First-principles data

PET-MAD-S 1.6 (machine-learned potential) run on K2AgAs (space group P63/mmc, #194) finished: C44 = 12.71 GPa
PET-OMAD-S+D3(BJ) (machine-learned potential) run on ordered GeS1.5Se0.5 (space group P3m1, #156) finished: C44 = 16.73 GPa
MACE-MPA-0 (machine-learned potential) run on Au2HgInSn (space group P-6m2, #187) finished: C44 = 10.38 GPa
MACE-MPA-0 (machine-learned potential) run on AgInAsCl (space group R3m, #160) finished: C44 = 7.48 GPa
PET-OMat-S (machine-learned potential) run on LaYAu2Bi4 (space group P4mm) finished: C44 = 20.29 GPa
GFN1-xTB (tight binding) run on Co3PtSi4 (space group R3, #146) finished: C44 = 57.70 GPa, Voigt-Reuss-Hill Poisson ratio ν_VRH = 0.346, polycrystalline longitudinal sound velocity = 5.176 km/s, transverse sound velocity v_t of the polycrystalline aggregate = 2.512 km/s, θ_D from elastic constants = 361.5 K
PET-OMAD-S (machine-learned potential) run on ZnHgSe2 (space group P-4m2) finished: C44 = 29.33 GPa, Voigt-Reuss-Hill Poisson ratio ν_VRH = 0.335, polycrystalline longitudinal sound velocity = 3.468 km/s, transverse sound velocity v_t of the polycrystalline aggregate = 1.729 km/s, θ_D from elastic constants = 196.5 K
Stillinger-Weber (force field) run on Hg3ZnSSe3 (space group R3m, #160) finished: C44 = 20.69 GPa, Voigt-Reuss-Hill Poisson ratio ν_VRH = 0.334, polycrystalline longitudinal sound velocity = 3.446 km/s, transverse sound velocity v_t of the polycrystalline aggregate = 1.721 km/s, θ_D from elastic constants = 194.1 K
PET-MAD-S 1.6 (machine-learned potential) run on TaSiC2 (space group P3m1, #156) finished: C44 = 85.46 GPa, Voigt-Reuss-Hill Poisson ratio ν_VRH = 0.271, polycrystalline longitudinal sound velocity = 6.797 km/s, transverse sound velocity v_t of the polycrystalline aggregate = 3.812 km/s, θ_D from elastic constants = 548.5 K
PET-OMat-S (machine-learned potential) run on cadmium(II) sulfide (space group P63mc, #186), in the CdSe lattice finished: C44 = 16.35 GPa, Voigt-Reuss-Hill Poisson ratio ν_VRH = 0.225, polycrystalline longitudinal sound velocity = 3.553 km/s, transverse sound velocity v_t of the polycrystalline aggregate = 2.116 km/s, θ_D from elastic constants = 224.8 K [lab value: unstrained CdS (P63mc): longitudinal speed of sound = 4.5 km/s (single crystal, 300 K, piezoelectrically active mode), Debye temperature = 215 K (from elastic constants, low-temperature limit, T = 0); unstrained CdS (hexagonal, P63mc): C44 = 14.9 GPa (single crystal, constant electric field), Poisson's ratio = 0.38 (293 K, polycrystal average from single-crystal data); unstrained CdS (hexagonal, point group 6mm, P63mc): transverse speed of sound = 1800 m/s, or 1.8 km/s (single crystal, shear mode)]
PET-OMAD-S+D3(BJ) (machine-learned potential) run on CuAu-ordered GaAs0.5Sb0.5, in the Al2AsSb lattice finished: C44 = 44.82 GPa, Voigt-Reuss-Hill Poisson ratio ν_VRH = 0.245, polycrystalline longitudinal sound velocity = 4.229 km/s, transverse sound velocity v_t of the polycrystalline aggregate = 2.459 km/s, θ_D from elastic constants = 277.4 K
PET-OMat-S (machine-learned potential) run on CrNbCN (space group R3m, #160) finished: C44 = 29.13 GPa, Voigt-Reuss-Hill Poisson ratio ν_VRH = 0.374, polycrystalline longitudinal sound velocity = 7.072 km/s, transverse sound velocity v_t of the polycrystalline aggregate = 3.171 km/s, θ_D from elastic constants = 492.1 K
SevenNet-0 (machine-learned potential) run on gallia (space group R-3, #148), in the Al2O3 lattice finished: C44 = 79.56 GPa, Voigt-Reuss-Hill Poisson ratio ν_VRH = 0.344, polycrystalline longitudinal sound velocity = 7.898 km/s, transverse sound velocity v_t of the polycrystalline aggregate = 3.849 km/s, θ_D from elastic constants = 615.0 K [lab value: unstrained Ga2O3 (C2/m): Debye temperature = 562 K (single crystal, from elastic constants measured by resonant ultrasound spectroscopy); unstrained Ga2O3 (β, C2/m): Poisson's ratio = 0.295 (single crystal)]
DFT-PBEsol run on β-nickel monoaluminide finished: C44 = 128.2 GPa, Voigt-Reuss-Hill Poisson ratio ν_VRH = 0.302, polycrystalline longitudinal sound velocity = 6.778 km/s, transverse sound velocity v_t of the polycrystalline aggregate = 3.611 km/s, θ_D from elastic constants = 528.6 K [lab value: C44 = 116.8 GPa (single crystal), Poisson's ratio = 0.313 (298 K)]
MACE-MPA-0 (machine-learned potential) run on TiBiFe2O6 (space group R3, #146) finished: C44 = 20.99 GPa, Voigt-Reuss-Hill Poisson ratio ν_VRH = 0.379, polycrystalline longitudinal sound velocity = 5.136 km/s, transverse sound velocity v_t of the polycrystalline aggregate = 2.265 km/s, θ_D from elastic constants = 330.6 K
SevenNet-l3i5 (machine-learned potential) run on Nb8C5 (space group R-3m, #166) finished: C44 = 79.90 GPa, Voigt-Reuss-Hill Poisson ratio ν_VRH = 0.302, polycrystalline longitudinal sound velocity = 6.330 km/s, transverse sound velocity v_t of the polycrystalline aggregate = 3.371 km/s, θ_D from elastic constants = 469.4 K